DFT results

PBEsol gives Ti2PdZn [#123] a crystal density of 7.349 g/cc, an average nearest-neighbor distance of 2.696 Å, a lattice constant a of 3.184 Å, a lattice constant c of 5.961 Å and an average Ti-site bond length (14 nearest neighbors) of 2.879 Å.
r2SCAN predicts that Pb2NCl [#166] has a crystal density of 8.519 g/cc, an average nearest-neighbor distance of 2.724 Å, a lattice constant a of 3.759 Å, a lattice constant c of 22.17 Å and an average Cl-site bond length (6 nearest neighbors) of 3.168 Å.
PBEsol predicts that RuSn2 [#140] has a crystal density of 9.768 g/cc, an average nearest-neighbor distance of 2.774 Å, a lattice constant a of 6.351 Å, a lattice constant c of 5.706 Å and an average Ru-site bond length (10 nearest neighbors) of 2.790 Å. When RuSn2 (I4/mcm) is measured, a = 6.389, c = 5.693 Å (diffraction).
PBE gives WS3 (tungsten trisulfide) [#191] a crystal density of 4.148 g/cc, an average nearest-neighbor distance of 2.346 Å, a lattice constant a of 9.110 Å, a lattice constant c of 4.680 Å and an average S-site bond length (2 nearest neighbors) of 2.348 Å.
PBEsol gives osbornite (titanium nitride) (under biaxial strain of +1% in the (110) plane) a crystal density of 5.445 g/cc, an average nearest-neighbor distance of 2.108 Å, a distance from titanium to the closest atom in its first coordination shell of 2.108 Å, a distance from Ti to its farthest first-shell neighbor of 2.124 Å and an εzz (z normal to the (110) plane) of -0.583 %. When unstrained TiN (face-centred cubic, Fm-3m) is measured, the density is 5.43 g/cm³.
PBEsol predicts that Pb3SnTi2O9 [#65] has a crystal density of 8.638 g/cc, an average nearest-neighbor distance of 2.090 Å, a lattice constant a of 5.616 Å, a unit cell dimension b of 16.84 Å, a lattice constant c of 3.985 Å and an average Sn-site bond length (6 nearest neighbors) of 2.036 Å.
PBE predicts that PtPd3CuAl3 [P4mm] has a crystal density of 9.533 g/cc, an average nearest-neighbor distance of 2.621 Å, a lattice constant a of 3.134 Å, a lattice constant c of 11.68 Å and an average Pd-site bond length (14 nearest neighbors) of 2.834 Å.
PBE gives Bi3Sb5 [#8] (Cm atomic arrangement with 58% mixed pairs) a crystal density of 7.544 g/cc, an average nearest-neighbor distance of 2.974 Å, a lattice constant a of 9.405 Å, a unit cell dimension b of 8.921 Å, a lattice constant c of 6.504 Å and a lattice angle β of the conventional cell of 94.36 deg.
PBE gives Ti3AlC2 [P63/mmc] a crystal density of 4.219 g/cc, an average nearest-neighbor distance of 2.235 Å, a lattice constant a of 3.079 Å, a lattice constant c of 18.66 Å and a mean radius of the first coordination shell around the titanium site of 2.137 Å. In the lab, it shows a density of 4.25 g/cm³ (hexagonal MAX phase, theoretical density) and a = 3.07, c = 18.57 Å (MAX phase).
PBEsol predicts that Pd2GaSb [#31] has a crystal density of 9.630 g/cc, an average nearest-neighbor distance of 2.571 Å, a lattice constant a of 3.735 Å, a unit cell dimension b of 5.991 Å, a lattice constant c of 6.232 Å and an average Pd-site bond length (10 nearest neighbors) of 2.805 Å.
PBEsol predicts that rock-salt cupric oxide has a crystal density of 7.263 g/cc, an average nearest-neighbor distance of 2.087 Å, a lattice constant a of 4.174 Å and an average Cu-site bond length (6 nearest neighbors) of 2.087 Å. Experimentally, CuO (C2/c) has a density of 6.5 g/cm³ (298 K).
r2SCAN+rVV10 predicts that ScBN2 [#187] has a crystal density of 2.388 g/cc, an average nearest-neighbor distance of 1.829 Å, a lattice constant a of 3.168 Å, a lattice constant c of 6.703 Å and an average Sc-site bond length (3 nearest neighbors) of 1.829 Å.